First-principles data

rhombohedral HfLi$_{2}$I$_{6}$ in R$\bar{3}$, no. 148 / GW (G0W0 from PBEsol) / calculated energy band gap: 3.63 eV
KErS2 in R-3m / MS-PBEl (remark: not the ground state) / volume per atom: 26.3 Å3/atom [measured: volume = 25.17 Å³/atom (296 K, diffraction)]
rhombohedral LuH$_{2}$Br in R$\bar{3}$m, no. 166 / r²SCAN+D3(BJ) / calculated energy band gap: 1.82 eV
rhombohedral MgSrBr$_{2}$ in R$\bar{3}$m, no. 166 / r²SCAN+D3(BJ) / harmonic average of the effective mass of holes over crystal directions: 0.417 mₑ
orthorhombic Na$_{5}$H$_{4}$Cl in Immm, no. 71 / hybrid DFT (HSE06) (remark: doubtful) / electron band mass: 0.55 mₑ
tetragonal AlRu$_{2}$Sc$_{3}$ in P4/mmm, no. 123 / DFT-LDA / calculated energy band gap: 0.00 eV
chalcopyrite MgSiAs$_{2}$ in I$\bar{4}$2d, no. 122, (001) biaxial strain, ε$_{∥}$ = +3%, ε$_{⊥}$ = 0 / hybrid DFT (HSE06) / calculated energy band gap: 1.80 eV [measured: unstrained MgSiAs2 (I-42d): band gap = 1.83 eV]
Ag2HgBr2I2 in P1 / DFT (r2SCAN) (remark: without LO-TO splitting) / highest Γ-point phonon frequency: 143 cm^-1
tetragonal ZnVNb$_{2}$ in P4/mmm, no. 123 / hybrid DFT (HSE06) / volume per atom: 15.8 Å3/atom
tetragonal Li$_{2}$RbCsTe$_{2}$ in P4mm, no. 99 / PET-OMat-S (machine-learned potential) / softest optical mode frequency at q = 0 (negative if unstable): 51.59 cm^-1
trigonal Al$_{2}$Fe$_{3}$Si in P$\bar{3}$m1, no. 164 / PET-OMat-S (machine-learned potential) / C$_{44}$: 88.13 GPa / isotropic Poisson ratio (VRH): 0.266 / aggregate compressional wave velocity V$_{P}$: 7.276 km/s / transverse acoustic velocity v$_{T}$ in polycrystalline form: 4.109 km/s / Θ$_{D}$ (elastic): 606.6 K
GaAl2P2As in Imm2 / DFT (r2SCAN) / cell parameter a: 3.919 angstrom / lattice parameter b: 3.919 angstrom / c lattice constant: 16.59 angstrom / theoretical density: 3.397 g/cm^3 / average nearest-neighbor distance: 2.389 angstrom